First-principles data

Task: estimate the DFT (PBEsol) result for hexagonal Fe6LuGe3Si3 (P-6m2) (uniaxial [0001] strain of +0.8%).
Answer: a 4.928 Å, lattice parameter c 7.867 Å, crystal density 8.151 g/cc, average nearest-neighbour interatomic distance 2.439 Å, minimum first-shell distance around Lu 2.712 Å and maximum distance from Lu to its first-shell neighbors 3.135 Å

Q: What does DFT (PBEsol) give for monoclinic GaCsTe2 (C2/c)?
A: The a is 11.83 Å, the cell length b is 11.83 Å, the lattice parameter c is 17.85 Å, the crystal density is 4.936 g/cc, the average nearest-neighbour interatomic distance is 2.921 Å and the lattice angle β of the conventional cell is 99.53 degrees.

Task: estimate the DFT (PBEsol) result for hexagonal AlW6SiC4 (P-6m2).
Answer: a 3.065 Å, lattice parameter c 17.86 Å, crystal density 13.78 g/cc, average nearest-neighbour interatomic distance 2.219 Å, minimum first-shell distance around W 2.094 Å and maximum distance from W to its first-shell neighbors 2.188 Å

Measurements on La2CaS4 (I-43d) find a density of 4.524 g/cm³.
Task: estimate the r2SCAN meta-GGA result for tetragonal La2CaS4 (I-42d).
Answer: a 8.686 Å, lattice parameter c 8.750 Å, crystal density 4.489 g/cc and average nearest-neighbour interatomic distance 2.885 Å

In experiments on unstrained Cs6OCl4 (R-3c), a = 13.247, c = 16.58 Å (diffraction).
Task: estimate the DFT (PBEsol) result for rhombohedral Cs6OCl4 (R-3c) (uniaxial [0001] strain of -1%).
Answer: a 13.16 Å, lattice parameter c 16.35 Å, crystal density 3.879 g/cc, average nearest-neighbour interatomic distance 3.047 Å, minimum first-shell distance around Cl 3.368 Å and maximum distance from Cl to its first-shell neighbors 3.760 Å

Q: What does DFT-LDA give for trigonal Ti2ZrSr3O9 (P-3m1) (uniaxial [0001] strain of +1.5%)?
A: The a is 5.544 Å, the lattice parameter c is 6.943 Å, the crystal density is 5.336 g/cc, the average nearest-neighbour interatomic distance is 2.102 Å, the minimum first-shell distance around Sr is 2.737 Å and the maximum distance from Sr to its first-shell neighbors is 2.924 Å.

Q: What does DFT (PBEsol) give for Al3PAs2 (Imm2)?
A: The a is 3.969 Å, the cell length b is 11.91 Å, the lattice parameter c is 5.613 Å, the crystal density is 3.277 g/cc and the average nearest-neighbour interatomic distance is 2.403 Å.

Task: estimate the DFT (PBE) result for hexagonal TiSiC2 (P6_3mc).
Answer: a 3.193 Å, lattice parameter c 10.73 Å, crystal density 3.506 g/cc and average nearest-neighbour interatomic distance 1.940 Å

Q: What does DFT (PBE) give for rhombohedral ordered Si0.5Ge0.25Sn0.25 (R3m)?
A: The a is 4.111 Å, the lattice parameter c is 20.33 Å, the crystal density is 4.145 g/cc, the average nearest-neighbour interatomic distance is 2.473 Å, the minimum first-shell distance around Ge is 2.414 Å and the maximum distance from Ge to its first-shell neighbors is 2.590 Å.

Q: What does r2SCAN meta-GGA give for monoclinic TaSiC2 (Pm)?
A: The a is 5.666 Å, the cell length b is 3.210 Å, the lattice parameter c is 13.48 Å, the crystal density is 7.892 g/cc, the average nearest-neighbour interatomic distance is 1.942 Å and the lattice angle β of the conventional cell is 90.86 degrees.

Q: What does DFT (PBEsol) give for monoclinic Ga2In2As3Sb (Pm) (under biaxial strain of +3% in the (001) plane)?
A: The a is 6.135 Å, the cell length b is 4.344 Å, the lattice parameter c is 8.372 Å, the crystal density is 5.325 g/cc, the average nearest-neighbour interatomic distance is 2.549 Å and the minimum first-shell distance around In is 2.654 Å.

Task: estimate the DFT (PBE) result for Co2NiAg (F-43m) (at 10 GPa).
Answer: a 5.784 Å, crystal density 9.764 g/cc, average nearest-neighbour interatomic distance 2.504 Å and mean distance between the cobalt site and the 8 closest atoms 2.504 Å

Task: estimate the PBE+D3(BJ) result for monoclinic NbBiSe4 (P2/m) (under biaxial strain of +1.5% in the (100) plane).
Answer: a 5.698 Å, cell length b 3.778 Å, lattice parameter c 7.057 Å, crystal density 6.759 g/cc, average nearest-neighbour interatomic distance 2.650 Å and minimum first-shell distance around Nb 2.579 Å

Measurements on Ni3P (I-4) find a = 8.955 Å (Ni3P type, 298 K, powder XRD) and a density of 7.7 g/cm³ (Fe3P type, 298 K).
Q: What does DFT (PBE) give for tetragonal Ni3P?
A: The a is 8.958 Å, the lattice parameter c is 4.381 Å, the crystal density is 7.824 g/cc and the average nearest-neighbour interatomic distance is 2.234 Å.

As measured, VTa2O6 (P42/mnm) has a = 4.667, c = 9.129 Å (diffraction).
Task: estimate the PBE+U result for tetragonal VTa2O6 (P4_2/mnm).
Answer: a 4.839 Å and lattice parameter c 9.242 Å

Task: estimate the PBE+D3(BJ) result for trigonal Ga3InSe2S2 (P3m1) (uniaxial [11-20] strain of -1%).
Answer: a 3.744 Å, lattice parameter c 15.98 Å, crystal density 4.703 g/cc, average nearest-neighbour interatomic distance 2.459 Å, minimum first-shell distance around In 2.594 Å and maximum distance from In to its first-shell neighbors 2.613 Å

Experiment gives FePbBO4 (Pnma) a = 6.984, b = 5.974, c = 8.345 Å (diffraction, on the paper's own axes).
Task: estimate the PBE+U result for orthorhombic FePbBO4 (Pnma).
Answer: a 7.285 Å, cell length b 6.085 Å and lattice parameter c 8.337 Å

As measured, Ag3AsSe3 (R3c) has a = 11.299, c = 8.759 Å (diffraction).
Q: What does r2SCAN meta-GGA give for Ag3AsSe3 (R3c)?
A: The a is 11.37 Å, the lattice parameter c is 8.965 Å, the crystal density is 6.306 g/cc, the average nearest-neighbour interatomic distance is 2.486 Å, the minimum first-shell distance around Ag is 2.556 Å and the maximum distance from Ag to its first-shell neighbors is 2.842 Å.

Q: What does DFT (PBEsol) give for NbNi9Ga2 (P4/mmm) (+1% biaxial strain in the (001) plane)?
A: The a is 3.612 Å, the lattice parameter c is 10.44 Å, the crystal density is 9.277 g/cc, the average nearest-neighbour interatomic distance is 2.494 Å, the minimum first-shell distance around Nb is 2.537 Å and the maximum distance from Nb to its first-shell neighbors is 2.554 Å.

Task: estimate the DFT (PBE) result for monoclinic Ga2EuS2Se2 (Pm) (under biaxial strain of -1.5% in the (001) plane).
Answer: a 6.026 Å, cell length b 10.54 Å, lattice parameter c 6.217 Å, crystal density 4.928 g/cc, average nearest-neighbour interatomic distance 2.460 Å and minimum first-shell distance around Se 2.402 Å

Task: estimate the PBE+U result for orthorhombic VTl3Ca2O6 (Fddd).
Answer: a 7.522 Å, cell length b 9.849 Å and lattice parameter c 20.18 Å

In the lab, WP2 (alpha, monoclinic OsGe2-type, C2/m) shows a = 8.49, b = 3.162, c = 7.456 Å (single crystal, single-crystal X-ray diffraction, on the paper's own axes). In the lab, unstrained WP2 (α, C2/m) shows a density of 9.3 g/cm³.
Task: estimate the DFT (PBEsol) result for WP2 (C2/m) (-1.5% uniaxial strain along [100]).
Answer: a 8.335 Å, cell length b 3.155 Å, lattice parameter c 7.463 Å, crystal density 9.498 g/cc, average nearest-neighbour interatomic distance 2.367 Å and minimum first-shell distance around P 2.171 Å

Q: What does DFT (PBEsol) give for monoclinic Fe4SrKAs4 (C2/m) (uniaxial [001] strain of -0.5%)?
A: The a is 12.89 Å, the cell length b is 3.846 Å, the lattice parameter c is 7.631 Å, the crystal density is 5.972 g/cc, the average nearest-neighbour interatomic distance is 2.483 Å and the minimum first-shell distance around K is 3.257 Å.

Q: What does DFT (PBEsol) give for orthorhombic GaLuPAs (Pmm2)?
A: The a is 4.050 Å, the cell length b is 4.127 Å, the lattice parameter c is 6.101 Å, the crystal density is 5.710 g/cc, the average nearest-neighbour interatomic distance is 2.484 Å and the minimum first-shell distance around Lu is 2.630 Å.